Calculated properties

- PbSiCSn in Pmm2: rSCAN (remark: doubtful) mean carrier speed at the Fermi energy 7.937 10⁵ m/s
- FeNiB2 in Pmc2_1, +2.25% biaxial strain in the (001) plane: PBEsol E_strain 11.96 meV atom⁻¹, ⟨σ∥⟩ (tension positive) 11.03 GPa
- In2GaAlO6 in P-6m2: PBE+D3(BJ) frequency of the lowest Γ-point optical mode (negative values denote imaginary frequencies) 85.15 cm^-1
- Zn4TeSe3 in P-43m: PBEsol directionally averaged hole effective mass (harmonic mean) 0.193 m₀, modulus of rigidity (Hill average) 27.52 GPa, aggregate Young's modulus Y (VRH) 71.75 GPa, elastic stiffness c11 84.23 GPa, elastic stiffness c12 49.22 GPa
- calcite-type GaBO3, +1% biaxial strain in the (0001) plane: PBEsol E_strain 2.460 meV atom⁻¹, ⟨σ∥⟩ (tension positive) 4.887 GPa
- CdPbO2 in P4mm: r²SCAN+rVV10 calculated energy band gap 0.50 eV
- cubic perovskite YAlO3 in Pm-3m: MS2 average electron effective mass 0.46 m₀
- CuCrTe2 in P-3m1: PBEsol average volume per atom 20.6 Å^3/atom
- Al2O3 in R3m, +1.6% uniaxial strain along [0001]: PBE+D3 (remark: doubtful) average volume per atom 9.3 Å^3/atom [experiment: unstrained Al2O3 (R-3c): volume = 8.47 Å³/atom (300 K, diffraction)]
- AuCuSnBi in P3m1: PBE (remark: without LO-TO splitting) highest-frequency Γ mode without LO–TO splitting 179 cm^-1
- SnPtS2Se2, sheet: GLLB-SC directionally averaged hole effective mass (harmonic mean) 0.445 m₀
- spinel CdCr2S4 in Fd-3m, +0.5% biaxial strain in the (001) plane: PET-OMat-S (machine-learned potential) (remark: without LO-TO splitting) highest-frequency Γ mode without LO–TO splitting 369 cm^-1 [experiment: unstrained CdCr2S4 (cubic spinel, Fd-3m): highest zone-centre phonon = 396 cm⁻¹ (single crystal, Raman scattering)]
- Zr3Ag in Pm-3m, -1.5% biaxial strain in the (001) plane, other dimensions held: revPBE DOS near EF (about ±0.2 eV) 1.355 states/eV per atom, mean carrier speed at the Fermi energy 2.719 10⁵ m/s, E_strain 7.337 meV atom⁻¹, ⟨σ∥⟩ (tension positive) -3.264 GPa
- Sc2GeSiO7 in Cm: PBEsol heat of formation -2.95 eV per atom
- AgCuAs2S2 in Pmn2_1, -1% biaxial strain in the (010) plane: PBE maximum first-shell bond length around copper 2.442 Å, out-of-plane strain ε⊥ for the (010) orientation 0.834 %
- CO2 in P6_3/mmc: PBEsol average volume per atom 10.5 Å^3/atom [experiment: CO2 (Pa-3): volume = 14.82 Å³/atom (150 K, diffraction)]
- CaZn3O4 in P3m1: PBEsol frequency of the lowest Γ-point optical mode (negative values denote imaginary frequencies) 47.06 cm^-1
- rock-salt LaP in Fm-3m, +1.2% shear strain between [110] and [001]: PET-OMAD-S (machine-learned potential) E_strain 0.116 meV atom⁻¹, stress in shear 0.096 GPa
- Cr3Ru3P2 in Pm, on the lattice of Mo3Ru3P2: PBEsol (remark: doubtful) calculated energy band gap 0.00 eV
- FePtNi in P3m1, -1.5% biaxial strain in the (0001) plane: MACE-MPA-0 (machine-learned potential) E_strain 7.299 meV atom⁻¹, ⟨σ∥⟩ (tension positive) -6.143 GPa
- WReS3Se in P3m1: rVV10 average volume per atom 19.1 Å^3/atom
- LaNbO4 in I41/a, +4.5% shear strain between [110] and [001]: PBE E_strain 3.061 meV atom⁻¹, stress in shear 1.494 GPa
- Y2O3 in R-3c, on the lattice of In2O3: PBE calculated energy band gap 4.83 eV [experiment: unstrained Y2O3 (Ia-3): band gap = 5.6 eV (approximate)]
- Ba2HgB2O6 in R-3m, at 8 GPa: PBE dilatation ΔV/V -8.815 %
- W2MoReS8 in Pmm2: GFN1-xTB (tight binding) (remark: doubtful: it relaxed to a cell whose proportions differ from the given one's by over 8%) bulk modulus 56 GPa
- tetragonal CaTiO3 perovskite, -2.4% biaxial strain in the (001) plane: PBE E_strain 13.46 meV atom⁻¹, ⟨σ∥⟩ (tension positive) -7.870 GPa
- In2GaAlN4 in I-4, +3% biaxial strain in the (001) plane, other dimensions held: PBE0@PBE calculated energy band gap 2.23 eV
- Ni2PAs in Amm2: MACE-MPA-0 (machine-learned potential) average volume per atom 13.6 Å^3/atom
- TaWRe in Amm2: MACE-MPA-0 (machine-learned potential) modulus of rigidity (Hill average) 135.1 GPa, aggregate Young's modulus Y (VRH) 359.0 GPa, polycrystalline Poisson's ratio ν (Hill average) 0.328, longitudinal sound velocity vl (polycrystalline) 5.315 km s⁻¹, polycrystalline shear wave velocity 2.687 km s⁻¹, Debye characteristic temperature from elastic data 353.7 K
- zinc-blende CdS in F-43m, +1.5% uniaxial strain along [111]: revPBE+D3 (remark: without LO-TO splitting) highest-frequency Γ mode without LO–TO splitting 248 cm^-1 [experiment: CdS (F-43m): highest zone-centre phonon = 246 cm⁻¹ (film, 4.1 nm, 100 K, in situ resonant Raman)]
- δ-TiCu in P4/mmm, +2.4% uniaxial strain along [100]: PBEsol DOS near EF (about ±0.2 eV) 1.169 states/eV per atom, mean carrier speed at the Fermi energy 3.940 10⁵ m/s, E_strain -0.807 meV atom⁻¹, σ_uniaxial (tensile > 0) 0.040 GPa
- TlKAs2F12 in P-1: PET-MAD-S 1.6 (machine-learned potential) modulus of rigidity (Hill average) 10.26 GPa, aggregate Young's modulus Y (VRH) 26.37 GPa, polycrystalline Poisson's ratio ν (Hill average) 0.285, longitudinal sound velocity vl (polycrystalline) 2.768 km s⁻¹, polycrystalline shear wave velocity 1.519 km s⁻¹, Debye characteristic temperature from elastic data 206.8 K